First-principles data

formula, space group, system, functional, remark, result, experimental value
magnesium sulphide, "P3m1, No. 156", ε_biax = +2% in the (0001) plane, PBE+D3(BJ), -, mean high-frequency relative permittivity 4.029; polarization-averaged long-wavelength refractive index 2.007; signed birefringence (nε − nω) -0.001, "unstrained MgS (Fm-3m): refractive index = 2.271 (at 589 nm, 298 K); unstrained MgS (rock-salt, Fm-3m): electronic permittivity = 5.11"
Fe2Co5Pt3, "P3m1, No. 156", -, EAM (force field), -, bulk elastic modulus 190 GPa, -
MnCoNi6, "P4/mmm, No. 123", ε_biax = +4.5% in the (001) plane, DFT (PBE), -, theoretical bandgap 0.0 eV, -
α-aluminum oxide, -, -, DFT-LDA, -, theoretical bandgap 6.0 eV, band gap = 8.8 eV
Se, Pm-3m, -, PBE+D3(BJ), -, density ρ 6.023 g/cm^3; mean nearest-neighbour (NN) spacing 2.792 angstrom; lattice constant a 2.792 angstrom; min. NN distance for Se 2.792 angstrom, "Se (hexagonal-rhombohedral (grey, metallic), P3121): density = 4.82 g/cm³"
BaLaAuSi3, "Amm2, No. 38", -, rSCAN, doubtful: it includes the strain energy of another functional's geometry, heat of formation -0.6 eV per atom, -
lutetium tantalate, "P-4m2, No. 115", -, DFT-LDA, -, average volume per atom 11 Å³/atom, LuTaO4 (P2/c): volume = 11.92 Å³/atom (diffraction)
SrLaCuO4, "Cmmm, No. 65", -2.4% biaxial (001) strain at constant perpendicular cell length, r2SCAN meta-GGA, -, mean nearest-neighbour (NN) spacing 2.072 angstrom; distance from lanthanum to the closest atom in its first coordination shell 2.307 angstrom; maximum first-shell La–neighbour separation r_max 2.716 angstrom, -